How well do first-principles methods describe LiNi2P2 (I4/mmm)?

Lattice constant a. Calculations give 3.728 Å with DFT (PBEsol) and 3.739 Å with DFT (r2SCAN). Experiment gives 3.764 Å (diffraction).

Lattice constant c. Calculations give 9.125 Å with DFT (r2SCAN) and 9.092 Å with DFT (PBEsol). In the lab it is 9.202 Å (diffraction).

Volume. Calculations give 12.66 Å³/atom with hybrid DFT (HSE06), 12.65 Å³/atom with PET-OMAD-S (machine-learned potential), 12.31 Å³/atom with DFT (LDA), 13.18 Å³/atom with optB88-vdW, 12.62 Å³/atom with DFT (PBEsol), 12.74 Å³/atom with DFT (r2SCAN), 12.59 Å³/atom with SG4, 13.04 Å³/atom with PET-OMat-S (machine-learned potential) and 13.09 Å³/atom with DFT (PBE). In the lab it is 13.04 Å³/atom (diffraction).